compound; symmetry; method; formation enthalpy [eV per atom]; experiment
CaMoO4 (calcium molybdenum oxide); C2/m; r2SCAN meta-GGA; -2.69; CaMoO4 (I41/a): formation enthalpy = -1545 kJ/mol (298.15 K, solution calorimetry and solubility)
In3SbO7; Cmcm; r2SCAN meta-GGA; -1.73; -
Ba3MnSb2O9; C2/c; r²SCAN+U; -2.48; -
Cu8O7; Cm; r2SCAN meta-GGA; -0.64; -
MoP2 (molybdenum diphosphide); Cmc21; r2SCAN meta-GGA; -0.56; -
cubic antiperovskite Ca3AsN; -; r2SCAN meta-GGA; -1.29; -
SnS2; Fd-3m; r2SCAN meta-GGA; -0.49; SnS2 (P-3m1): formation enthalpy = -167 kJ/mol (298 K)
tetragonal cadmium diphosphide; -; r2SCAN meta-GGA; -0.20; -